Computed values

- orthorhombic HfWCo (Fmmm), +0.75% biaxial strain parallel to (100): PBEsol electronic density of states near the Fermi level (within about 0.2 eV) 0.808 states/eV per atom, strain energy per atom 2.014 meV per atom, average in-plane stress (tensile positive) 2.927 GPa
- cubic elemental lead (Fm-3m), at 1 GPa: PBEsol electronic density of states near the Fermi level (within about 0.2 eV) 0.485 states/eV per atom, average band velocity magnitude at EF 14.48 10⁵ m/s, unscreened plasma energy averaged over polarisation directions 9.641 eV, bulk resistivity × MFP, directional mean 7.846 10⁻¹⁶ Ω m² [expt.: Pb (Fm-3m) at ambient pressure: plasma energy 7.36 eV (from a Drude fit to permittivity)]
- hexagonal Co5Ru3 (P-6m2): revPBE electronic density of states near the Fermi level (within about 0.2 eV) 1.063 states/eV per atom, spin polarisation of the electronic states near the Fermi level -44.54 %, largest atomic spin magnetic moment 1.796 Bohr magnetons
- trigonal HfMoS2Te2 (P3m1): LDA electronic density of states near the Fermi level (within about 0.2 eV) 0.418 states/eV per atom
- hexagonal MoReTe4 (P-6m2): r2SCAN+rVV10 electronic density of states near the Fermi level (within about 0.2 eV) 0.317 states/eV per atom, spin polarisation of the electronic states near the Fermi level 77.77 %, largest atomic spin magnetic moment 1.005 Bohr magnetons
- L12 LaTl3: LDA electronic density of states near the Fermi level (within about 0.2 eV) 0.469 states/eV per atom, average band velocity magnitude at EF 7.165 10⁵ m/s, G_Hill 24.71 GPa, polycrystalline Young's modulus (Hill) 65.03 GPa, second-order elastic constant C11 85.75 GPa, second-order elastic constant C12 45.47 GPa
- cubic Mg3PbS4 (Pm-3m), at the lattice parameters of Mg3CdS4: PBE electronic density of states near the Fermi level (within about 0.2 eV) 0.030 states/eV per atom
- TaNb3Mo2C3 (P3m1): revTPSS electronic density of states near the Fermi level (within about 0.2 eV) 0.395 states/eV per atom
- tetragonal BaAl4 (I4/mmm), at 4 GPa: r2SCAN electronic density of states near the Fermi level (within about 0.2 eV) 0.240 states/eV per atom
- monoclinic AlAg (C2/m), at the lattice parameters of AlCu: PBEsol electronic density of states near the Fermi level (within about 0.2 eV) 0.173 states/eV per atom
- AuAgCd2 (Fm-3m): PBE electronic density of states near the Fermi level (within about 0.2 eV) 0.259 states/eV per atom, average band velocity magnitude at EF 14.28 10⁵ m/s, unscreened plasma energy averaged over polarisation directions 8.521 eV, bulk resistivity × MFP, directional mean 9.734 10⁻¹⁶ Ω m²
- Ca2PtZn (Amm2): LDA electronic density of states near the Fermi level (within about 0.2 eV) 0.564 states/eV per atom, average band velocity magnitude at EF 4.848 10⁵ m/s
- body-centered cubic columbium: revPBE electronic density of states near the Fermi level (within about 0.2 eV) 1.581 states/eV per atom, average band velocity magnitude at EF 5.391 10⁵ m/s, unscreened plasma energy averaged over polarisation directions 8.945 eV, bulk resistivity × MFP, directional mean 4.018 10⁻¹⁶ Ω m² [expt.: plasma energy 7.21 eV (from infrared Drude fit, optical), product of resistivity and mean free path 3.72 10⁻¹⁶ Ω m² (the material constant of Mayadas et al.)]
- tetragonal MoH (P42/mmc), at the lattice parameters of TiH: PBE electronic density of states near the Fermi level (within about 0.2 eV) 0.686 states/eV per atom, average band velocity magnitude at EF 4.265 10⁵ m/s
- layered perovskite SRO214 (I4/mmm): PBE electronic density of states near the Fermi level (within about 0.2 eV) 0.486 states/eV per atom, spin polarisation of the electronic states near the Fermi level 10.84 %, largest atomic spin magnetic moment 0.255 Bohr magnetons
- L10 iron palladium (P4/mmm): WC electronic density of states near the Fermi level (within about 0.2 eV) 0.630 states/eV per atom, average band velocity magnitude at EF 4.924 10⁵ m/s, spin polarisation of the electronic states near the Fermi level -56.01 %, largest atomic spin magnetic moment 2.957 Bohr magnetons [expt.: ordered moment 3.01 μB (for Fe, extrapolated from room temperature to 0 K, by neutron diffraction)]